Computed values

According to r2SCAN, Mn2N (space group Pnnm, #58) has a softest optical mode frequency at q = 0 (negative if unstable) of 190.5 cm^-1.
At the HSE06 level, B19 TiPd (space group Pmma, #51) shows a ΔE_f of -0.60 eV/atom.
At the AM05 level, LaNi2P2 (space group I4/mmm, #139) (+2% biaxial strain in the (001) plane) shows a volume per atom of 15.1 Å³ per atom. Measurements on unstrained LaNi2P2 (I4/mmm) find a volume of 15.47 Å³/atom (diffraction).
At the SCAN level, ScBi2SbS6 (space group P1, #1) (+1.2% uniaxial strain along [001]) shows a theoretical minimum vertical band gap of 1.970 eV.
According to HSE06, ZrMnCoGe (space group F-43m) has a theoretical energy band gap of 1.22 eV.
At the PBEsol level, Li2CaSe2 (space group P-3m1, #164) shows a volume per atom of 20.6 Å³ per atom.
According to PBEsol, CaPdN (space group P42/mmc, #131) has a volume per atom of 16.2 Å³ per atom.
At the HISS level, Na3Ba2CaP2Sb (space group Amm2, #38) shows a theoretical energy band gap of 1.80 eV.
At the PBEsol level, ScAuO2 (space group P63/mmc, #194) (remark: without LO-TO splitting) shows a highest-frequency Γ mode without LO–TO splitting of 694 cm^-1.
At the HSE06+BSE level, TeO2F2 (space group P4/mmm, #123) shows an exciton binding energy (lowest direct state) of 1.456 eV and a first bright exciton energy E_X of 2.237 eV.
According to HSE06, Y4As3S (space group Cmmm, #65) has a volume per atom of 23.6 Å³ per atom.
According to PBEsol, ScAg2Ga2 (space group I4/mmm) (on the lattice of YAg2Ga2) has a theoretical energy band gap of 0.00 eV.
At the optB88-vdW level, Lu3GaC2F4 (space group Cm, #8) shows an average electron effective mass of 1.08 m_0.
At the PET-OMAD-S (machine-learned potential) level, Ba3PdAs4 (space group Immm, #71) shows a G_Hill of 21.54 GPa, an aggregate Young's modulus Y (VRH) of 56.22 GPa, an isotropic Poisson ratio (VRH) of 0.305, a longitudinal wave velocity of the polycrystalline aggregate of 3.647 km s⁻¹, an aggregate shear-wave velocity V_S of 1.931 km s⁻¹ and a Debye temperature (elastic) of 208.2 K.
According to PET-OMat-S (machine-learned potential), Pb2MgSnTe4 (space group P4mm, #99) has a softest optical mode frequency at q = 0 (negative if unstable) of -57.87 cm^-1.
According to optB86b-vdW, Bi2Sb2S2TeSe3 (space group Cm, #8) has an average electron effective mass of 0.42 m_0.
According to LDA, LiZrRuSb (space group F-43m, #216) has a volume per atom of 15.9 Å³ per atom.
According to PET-OMat-S (machine-learned potential), Tl2AgIrCl6 (space group P-3m1) has an elastic tensor component C44 of 1.23 GPa, an isotropic Poisson ratio (VRH) of 0.346, a longitudinal wave velocity of the polycrystalline aggregate of 1.686 km s⁻¹, an aggregate shear-wave velocity V_S of 0.819 km s⁻¹ and a Debye temperature (elastic) of 88.06 K.
At the HSE06 level, HgCdC4N4S4 (space group I-4) (+3% uniaxial strain along [100], other dimensions held) shows a theoretical energy band gap of 3.57 eV. As measured, unstrained HgCdC4N4S4 (I-4) has a band gap of 3.27 eV.
At the HSE06 level, RbKAgNbO4 (space group I-4) shows an ω_max(Γ) of the simulation cell of 833.0 cm^-1.
At the PBEsol level, Be2Zn3CdSe3STe2 (space group P1, #1) (remark: doubtful) shows a directional harmonic mean hole mass ⟨1/m_h*⟩⁻¹ of 0.280 m_0.
According to PBEsol, MgGeO3 (space group C2/m, #12) has an aggregate shear-wave velocity V_S of 3.973 km s⁻¹ and a Debye temperature (elastic) of 593.1 K. Measurements on MgGeO3 (ilmenite structure, R-3) find a transverse speed of sound of 4.21 km/s (polycrystal).
At the optPBE-vdW level, Na3HgF6 (space group R3) (at 12 GPa) shows a volume per atom of 12.1 Å³ per atom.
At the LDA level, Zr2Zn2GaSn (space group P-6m2, #187) shows a N(E) within ~0.2 eV of E_F of 0.313 states/eV per atom.
At the HSE06 level, MoHfTaC3 (space group Imm2, #44) shows a N(E) within ~0.2 eV of E_F of 0.315 states/eV per atom.
At the PET-MAD-S 1.6 (machine-learned potential) level, Zr3Ti6C2N (space group C2/m) shows a volume per atom of 15.5 Å³ per atom.
At the HSE06 level, iridarsenite (IrAs2) (space group P21/c, #14) shows a theoretical energy band gap of 1.30 eV. In the lab, it shows an optical gap of 1.0 eV (arsenopyrite type, powder, 298 K, approximate value, diffuse reflectance).
According to HSE06, CaMgSe2 (space group R-3m, #166) (on the lattice of CaMgS2) has a theoretical energy band gap of 2.94 eV.
At the LDA level, MnCo2Pb (space group Fm-3m) shows a ΔE_f of 0.30 eV/atom.
At the PBEsol level, Na2Mg2SbAs (space group P4/nmm) (2 + 2 superlattice) shows a ΔE_f of -0.55 eV/atom.
At the HSE06 level, TiNi2 (space group Fd-3m) shows a N(E) within ~0.2 eV of E_F of 0.538 states/eV per atom, a G_Hill of 77.55 GPa, an aggregate Young's modulus Y (VRH) of 206.3 GPa, an elastic tensor component C11 of 318.6 GPa, an elastic tensor component C12 of 144.0 GPa and an elastic tensor component C44 of 71.65 GPa.
At the HISS level, B6P2AsSb3 (space group P3m1, #156) (-2.4% biaxial strain in the (10-10) plane) shows a theoretical minimum vertical band gap of 1.328 eV, an energy difference ΔE with respect to the unstrained lattice of 20.59 meV/atom and a ⟨σ_∥⟩ (tension positive) of -9.863 GPa.